Computed values

We ran r²SCAN+rVV10 with independent particles and HSE06's gap, where absorption reaches 1 per μm on OsSi4P4 in No. 1 (gap: HSE06, wavelength: 589, thickness: 500) (remark: by direct transitions alone, 0.62 eV above the indirect gap) and found that its threshold energy hν for an absorption coefficient of 1 per micron is 2.71 eV.
We ran r²SCAN+rVV10 on TlIF4(001) surface in No. 83 (against: CdTe) and found that its depth of the valence band maximum below the vacuum level in semilocal DFT is 5.69 eV and its electron affinity χ from a semilocal functional is 2.91 eV.
We ran HSE06 hybrid DFT on SrCa2Sb2 in No. 62 and found that its calculated direct band gap is 1.27 eV.
When BaMgPF in No. 129 is calculated with r2SCAN meta-GGA, the density ρ is 3.96 g cm⁻³, the formation energy with respect to competing phases is -30 meV atom⁻¹ and the cohesive energy is 4.31 eV/atom.
We ran r2SCAN meta-GGA on Pt3Ga2Al4 in No. 139 and found that its magnetization M is 0.00 Bohr magnetons per atom.
When La3Pt3In3H2 in P-62m is calculated with r2SCAN meta-GGA, the volume is 20.2 A^3/atom.
We ran DFT (PBEsol) on TbNi3CuZn in No. 160 and found that its density ρ is 9.58 g cm⁻³ and its D(EF) is 0.41 per eV per atom.
When DyCoGe3 in No. 107 is calculated with r2SCAN meta-GGA, the volume is 17.4 A^3/atom.
We ran golden rule with model ε(q) on k·p from HSE with spin-orbit coupling, exact exchange interpolated by composition on InSb at −0.7% strain and found that its log₁₀ Cn (direct Auger) is -26.05 cm⁶/s and its log10 of the direct hole Auger coefficient Cp is -26.16 cm⁶/s.
We ran r2SCAN meta-GGA on HfO2: the (−111) surface of monoclinic HfO2 with 2 F and 2 H added, and 1 O removed, structure fc70f2 and found that its ΔE vs. initial structure is -3.25 eV.
We ran NEVPT2 on MgAs2O6 in No. 15 and found that its Ni(II) ³T2 crystal-field band energy is 0.92 eV, its position of the ³A_2(³F) → ³T_1(³F) band of Ni²⁺ is 1.58 eV and its Ni²⁺ ³T_1(P) band position is 3.21 eV.
When CdSO4 (anhydrous cadmium sulfate) in No. 180 is calculated with r2SCAN meta-GGA, the volume is 14.1 A^3/atom. In experiments on CdSO4 (Pmn21), the volume is 12.12 Å³/atom (diffraction).
We ran r²SCAN on GaAs grown cation-first on Ga3InAs4 that is strained by +0% (remark: positive if it keeps its carrier in the second material) and found that its CB offset is 0.162 eV.
When KVO3·H2O in No. 33 (compare: mixture) is calculated with DFT-LDA, the volume in the local-density approximation is 11.44 A^3/atom and the formation energy in the local density approximation is -2.089 eV/atom.
We ran the DFT code (rVV10) on TON-type SiO2 with 10 CH2 bridges and found that its refractive index n is 1.599, its static dielectric constant εs is 3.97 and its density ρ is 1.73 g cm⁻³.
When MoSe2 with 40% WSe2, doped with 10^20.5 cm⁻³ Nb, grown at 1100 °C with anion share 0.65 is calculated with HSE06 defect energies with mass action, the base-10 logarithm of the hole concentration per cm³ is 20.50, the base-10 logarithm of the equilibrium solubility in cm⁻³ is 20.98 and the solute supersaturation Δμ is -0.315 eV.